Simulation summary

HSE06@PBE run on Ga4AlP5 (Imm2), (100) surface, 7.8 Å film finished: ionization potential (IP) = 5.91 eV
HSE06 run on SnS2 (Fd-3m), (001) surface, 10.3 Å film finished: calculated band-gap energy = 1.76 eV; vs measured: bulk SnS2 (CdI2 type, P-3m1): band gap 2.22 eV (single crystal, 300 K, indirect, allowed transitions, optical absorption)
optB88-vdW run on vanadium cobalt nickel silicide (VCoNiSi₃) (#160), neutral antisite Si on the Co sublattice (next to 7 Si and 1 V), 36-atom supercell, elemental reference states (remark: doubtful: it includes the strain energy of another functional's geometry) finished: ΔEf = 2.85 eV
LDA run on zincblende GaN(110) slab (#216), 11.3 Å thick layer finished: electron affinity = 4.48 eV; vs measured: GaN (P63mc): electron affinity 4.1 eV
PBEsol run on sodium zinc cadmium sulfide (Na₄ZnCdS₄) (#23), (001) facet, 5.4 Å thick layer finished: electron affinity = 2.61 eV
r²SCAN run on tantalum nitride (TaN), (10-10) film, with a thickness of about 8 Å finished: DOS near EF (about ±0.2 eV) = 0.347 states/eV per atom
PBEsol run on NiCuZn2 (Pmmm), (110) surface, 10.4 Å film finished: surface energy γ = 1.49 J/m2
MACE-MPA-0 (machine-learned potential) run on titanium tantalum carbide (TiTaC₂) (#166), (101̄0) facet, 3.6 Å thick layer finished: surface energy γ = 2.91 J/m2
rigid-ion Morse (force field) run on theta-Al₂O₃ finished: mean atomic volume = 8.9 Å^3/atom; vs measured: volume 9.37 Å³/atom (diffraction)
PBEsol run on Ge₃N₄ (#220), C at the N position, 1/16 substitution finished: substitutional energy = 2.52 eV
PBEsol run on Hf-Ru-Ni compound Hf₂RuNi (#123), (110) facet, 6.7 Å thick layer finished: surface energy γ = 2.03 J/m2
r²SCAN run on Cs3SbAsI9 (P3m1) finished: calculated width of the largest electronic gap close to EF = 1.710 eV, calculated occupied-unoccupied gap = 1.710 eV
GFN1-xTB (tight binding) run on tantalum tungsten selenide (TaW₃Se₈) (#25), neutral Se vacancy (site 4 of 4), 24-atom simulation cell finished: DOS near EF (about ±0.4 eV) = 0.326 states/eV per atom
PBEsol run on In₃PAsSb(010) slab (#44), 8.7 Å thick layer finished: surface energy γ = 0.51 J/m2
PBEsol run on ZrSnS2Se2, sheet (remark: doubtful) finished: work function Φ = 5.93 eV
PBEsol run on Ti₂HfCN₂ (#8), with -1.5% equibiaxial strain applied parallel to (112̄0) finished: a-axis lattice constant = 5.258 Å, length of lattice vector b = 3.110 Å, cell length c = 7.373 Å